First-principles data

ZrIn3 (I4/mmm), +2.4% biaxial strain in the (001) plane, other dimensions held / PET-MAD-S 1.6 (machine-learned potential) / wavenumber of the lowest-lying optical phonon at the Brillouin zone centre (negative if imaginary) 79.31 1/cm
Y6C3Se2S (C2/m) / HISS / volume per atom 20 Å³ per atom
MgPd2Al (Fm-3m) / hybrid DFT (HSE06) / calculated electronic band gap 0.0 eV
Sc3Pt2Au (P4/mmm) / OFR2 / volume per atom 18 Å³ per atom
CdHOBr (#186), (0001)-plane biaxial strain: +3% / DFT (PBEsol) / wavenumber of the lowest-lying optical phonon at the Brillouin zone centre (negative if imaginary) 32.64 1/cm / mean clamped-ion dielectric constant 4.386 / zero-frequency electronic refractive index (directional average) 2.094 / refractive index difference n_e − n_o -0.073
Cd₄Zn₂Se₃STe₂ (#5) / DFT (LDA) / volume per atom 27 Å³ per atom
MgSc₂Pd₃ (#123), [110] axis strained by +3.6%, remaining dimensions unchanged / TPSS / calculated electronic band gap 0.0 eV
NbRh₃Ga₂ (#123) / PET-OMat-S (machine-learned potential) (remark: without LO-TO splitting) / top zone-centre optical mode 232 1/cm
Mg₂HfO₄ (#12) / DFT (LDA) / volume per atom 12 Å³ per atom
Bi4S3 (R-3m) / SOGGA11 / calculated electronic band gap 0.0 eV
Li₂YBiTe₄ (#10) / HISS+SOC / volume per atom 29 Å³ per atom
Lu2In2S (R-3m), on the lattice of Sc2In2S / DFT (PBEsol) / near-Fermi-level density of states (DOS, window half-width ≈ 0.2 eV) 0.519 states/eV per atom
Zr₂MoAu (#123) / HSEsol / bulk modulus B_0 157 GPa
LaHfAs (#129) / HSEsol / wavenumber of the lowest-lying optical phonon at the Brillouin zone centre (negative if imaginary) 92.91 1/cm
cubic MgO₂ / LAK / calculated electronic band gap 4.8 eV; vs observed: MgO2 (Pa-3): optical gap = 4.41 eV (nanostructure, UV-Vis absorption)
CsRb₂YI₆ (#146) / DFT (PBEsol) / formation enthalpy -1.7 eV/atom
Sc₄As₃S (#65), (001)-plane biaxial strain: +2% / r²SCAN+SOC / near-Fermi-level density of states (DOS, window half-width ≈ 0.2 eV) 0.242 states/eV per atom / E_strain 9.532 meV/atom / average in-plane stress (tensile positive) 3.700 GPa
Mg₅Pd (#189) / HSE03 / calculated electronic band gap 0.0 eV
Ca₂OTe (#129) / evGW@r²SCAN / calculated electronic band gap 3.8 eV
TiTaGe (#139) / DFT (PBEsol) / second-order elastic constant C33 326.9 GPa / second-order elastic constant C44 56.41 GPa / Drude ħω_p (rms average over x, y and z) 4.101 eV / in-plane Drude plasma frequency 4.366 eV / ħω_p,c 3.512 eV / ρ × λ (directional average) 13.68 10⁻¹⁶ Ω m²
InGaTeS₅ (#1) / WC (remark: doubtful) / hole effective mass (harmonic mean over directions) 1.660 m0
Zr₃AgZn₂ (#123), (001)-plane biaxial strain: +0.8% / hybrid DFT (HSE06) / near-Fermi-level density of states (DOS, window half-width ≈ 0.2 eV) 0.521 states/eV per atom / E_strain 0.907 meV/atom / average in-plane stress (tensile positive) 0.691 GPa
Zr₂GaN (#160) / hybrid DFT (HSE06) (remark: doubtful: it includes the strain energy of another functional's geometry) / formation enthalpy -1.2 eV/atom
BaLaCoO₄ (#107) / DFT (r2SCAN) (remark: without LO-TO splitting) / top zone-centre optical mode 603 1/cm